Calculated properties

[r2SCAN meta-GGA] CuAl2-type AgIn₂, under biaxial strain of -1% in the (001) plane (remark: without LO-TO splitting): ω_max(Γ) = 162 cm^-1
[r2SCAN meta-GGA] Cd₂SSe in I4₁/amd (remark: without LO-TO splitting): ω_max(Γ) = 242 cm^-1
[r2SCAN meta-GGA] TaW4 in R-3m, +1% biaxial strain in the (11-20) plane (remark: without LO-TO splitting): ω_max(Γ) = 203 cm^-1
[SOGGA] TaNbAsP in Pc, +0.5% biaxial strain in the (010) plane (remark: without LO-TO splitting): ω_max(Γ) = 382 cm^-1
[r2SCAN meta-GGA] CsO in Cmce, +2.25% uniaxial strain parallel to [010] (remark: without LO-TO splitting): ω_max(Γ) = 820 cm^-1 [lab value: unstrained CsO (Immm): highest zone-centre phonon 742.5 cm⁻¹ (powder, Raman)]
[vdW-DF2] Zr3C2 in P-3m1 (remark: without LO-TO splitting): ω_max(Γ) = 512 cm^-1
[EAM (force field)] TaMo5 in Cmmm, +2% biaxial strain in the (001) plane (remark: without LO-TO splitting): ω_max(Γ) = 272 cm^-1
[HSE06 hybrid DFT] orthorhombic perovskite YInO₃ (remark: without LO-TO splitting): ω_max(Γ) = 642 cm^-1 [lab value: YInO3 (P63cm): highest zone-centre phonon 611 cm⁻¹ (powder, 295 K, Raman)]
[r2SCAN meta-GGA] Mg2Ni4AsP3 in Amm2, +5.4% shear strain between [100] and [001] (remark: without LO-TO splitting): ω_max(Γ) = 479 cm^-1
[PET-OMat-S (machine-learned potential)] RbSrSb in P4/nmm (remark: without LO-TO splitting): ω_max(Γ) = 132 cm^-1
[HSE06 hybrid DFT] L10 NiPd in P4/mmm (remark: without LO-TO splitting): ω_max(Γ) = 225 cm^-1
[PET-OMat-S (machine-learned potential)] Ni₂Cu₂Al in I4/mmm (remark: without LO-TO splitting): ω_max(Γ) = 327 cm^-1
[r2SCAN meta-GGA] AgZrPO5 in C2/c (remark: without LO-TO splitting): ω_max(Γ) = 1071 cm^-1
[r2SCAN meta-GGA] Al₂Tl₂SSe₃ in P3m1 (remark: without LO-TO splitting): ω_max(Γ) = 392 cm^-1
[MACE-MPA-0 (machine-learned potential)] Mo₂ZrN in Cmmm, in the unit cell of Hf₂ZrN (remark: without LO-TO splitting): ω_max(Γ) = 311 cm^-1
[r2SCAN meta-GGA] Cd₂Ag₃ in Immm, -1.5% uniaxial strain parallel to [001] (remark: without LO-TO splitting): ω_max(Γ) = 140 cm^-1
[DFT (PBEsol)] BaPbF2Br2 in P4mm (remark: without LO-TO splitting): ω_max(Γ) = 263 cm^-1
[DFT (PBEsol)] InGaAl₂N₄ in P4̄2m (remark: without LO-TO splitting): ω_max(Γ) = 667 cm^-1
[DFT (PBEsol)] BaSrPdAg in Amm2, under biaxial strain of -1% in the (001) plane (remark: without LO-TO splitting): ω_max(Γ) = 127 cm^-1
[DFT (PBEsol)] IrCoCu₂Al₄ in Cmm2 (remark: without LO-TO splitting): ω_max(Γ) = 518 cm^-1
[GFN1-xTB (tight binding)] Ga₅P₄Sb in I4̄m2 (remark: without LO-TO splitting): ω_max(Γ) = 332 cm^-1
[DFT (PBEsol)] Ga₃BN₃P in P3m1 (remark: without LO-TO splitting): ω_max(Γ) = 907 cm^-1
[r2SCAN meta-GGA] Cs₂BaMnBr₆ in P3̄m1, in the unit cell of Cs₂SrMnBr₆ (remark: without LO-TO splitting): ω_max(Γ) = 193 cm^-1
[PET-OMat-S (machine-learned potential)] CaLaCoGa in F4̄3m (remark: not the ground state; without LO-TO splitting): ω_max(Γ) = 182 cm^-1